Calculated properties

According to DFT-HSE06, an isolated sheet of GaSSeTl (remark: doubtful) has an EA of 4.93 eV.
At the DFT-r2SCAN level, AsINb [P3m1] (remark: doubtful: it includes the strain energy of another functional's geometry) shows a heat of formation of -0.27 eV per atom.
According to DFT-PBEsol, Bi2GdPt2Y [R3m] has a unit cell dimension a of 4.715 Å, a lattice parameter c of 23.09 Å, a mass density of 11.82 g/cc and a mean nearest-neighbor separation of 2.879 Å.
At the DFT (LDA) level, TaNbP2 [Imm2] (+0.5% biaxial strain in the (010) plane) shows a volume per atom of 15.4 Å³ per atom.
According to HSE06@PBE, chalcopyrite As2MgSi has a theoretical band gap E_g of 1.75 eV. Experiment gives As2MgSi (I-42d) a band gap of 1.83 eV.
At the DFT-r2SCAN level, Li2O7SrTa2 [I4/mmm] (remark: without LO-TO splitting) shows a top zone-centre optical mode of 789 1/cm.
According to DFT-PBEsol, YZr [P-6m2] has a DOS near E_F (about ±0.2 eV) of 1.502 states/eV per atom and an average v_F of 2.604 10⁵ m/s.
At the DFT-PBEsol level, HfO6PbSrTi [Pmmm] (-1.5% (001) biaxial strain) shows a m_h* (harmonic average over directions) of 0.487 m0, an elastic strain energy of 6.747 meV per atom and an avg. in-plane stress (+ = tension) of -5.469 GPa.
At the DFT-PBEsol level, SnSi5C6 [P3m1] (-3% uniaxial strain along [1-100]) shows a unit cell dimension a of 3.095 Å, a lattice parameter c of 15.62 Å, a mass density of 4.166 g/cc, a mean nearest-neighbor separation of 1.891 Å, a shortest Sn–X distance (X in the first shell) of 2.039 Å and a d_max from Sn to its first coordination shell of 2.187 Å.
At the PBE0@PBE level, Ca2ZnO3 [P-6m2] shows a theoretical band gap E_g of 3.67 eV.
At the DFT-PBEsol level, Li2ScTiRh4 [R-3m] shows a DOS near E_F (about ±0.2 eV) of 0.463 states/eV per atom.
At the DFT-PBE level, Co5CuPt2 [P3m1] (+1% (0001) biaxial strain) shows a DOS near E_F (about ±0.2 eV) of 0.897 states/eV per atom, a DOS spin polarization near E_F of -62.81 % and a maximum local spin moment of 1.876 Bohr magnetons.
According to PBE0@PBE, Sn3S5Se [P3m1] (-1.5% biaxial strain in the (0001) plane) has a theoretical band gap E_g of 2.02 eV.
According to PW91, B2 AlCo has a heat of formation of -0.63 eV per atom. In the lab, it shows a formation enthalpy of -26.4 kcal/mol (CsCl type).
According to PBE0, Ge5Si [P3m1] (P = 0.5 GPa) has a theoretical band gap E_g of 1.67 eV.
According to WC, ordered InP0.5Sb0.5 [R-3m] has a theoretical band gap E_g of 0.00 eV.
At the DFT-PBEsol level, COZr2 [P4/mmm] shows a bulk modulus B of 237 GPa.
At the DFT-PBEsol level, Cd2Mn2SeTe3 [Cm] (+3% biaxial strain in the (001) plane) shows a unit cell dimension a of 14.99 Å, a cell parameter along the b axis of 4.574 Å, a lattice parameter c of 7.436 Å, a mass density of 5.318 g/cc, a mean nearest-neighbor separation of 2.648 Å and a shortest Cd–X distance (X in the first shell) of 2.661 Å.
At the PET-OMat-S (machine-learned potential) level, ordered BaZr0.5Ti0.5O3 [P4/mmm] ((001) biaxial strain, ε_∥ = -4.5%, ε_⊥ = 0) shows an elastic strain energy of 76.90 meV per atom and an avg. in-plane stress (+ = tension) of -21.88 GPa.
At the DFT-PBEsol level, ordered Ba0.5Ca0.5HfO3 [Amm2] shows a lowest zone-centre optic mode frequency (negative when imaginary) of -90.43 1/cm, a mean high-frequency relative permittivity of 4.542 and a direction-averaged n(0) of 2.131.
At the DFT (LDA) level, Al5N6Sc [R3] (+1% (11-20) biaxial strain) (remark: doubtful) shows a m_h* (harmonic average over directions) of 2.086 m0.
At the DFT-PBEsol level, AlN3Zr4 [P6_3/mmc] shows a unit cell dimension a of 3.217 Å, a lattice parameter c of 24.88 Å, a mass density of 6.465 g/cc, a mean nearest-neighbor separation of 2.346 Å, a shortest Zr–X distance (X in the first shell) of 2.246 Å and a d_max from Zr to its first coordination shell of 2.298 Å.
At the rigid-ion Morse (force field) level, MgO3Zn2 [C222] shows an energy relative to the I-4m2 ordering of -0.180 meV per atom.
At the DFT-PBE level, ordered Si0.5Ge0.5O2 [Cmmm] (+3% axial strain along [001] at fixed cross-section) shows a mean nearest-neighbor separation of 1.842 Å, a shortest O–X distance (X in the first shell) of 1.821 Å and a d_max from O to its first coordination shell of 1.955 Å.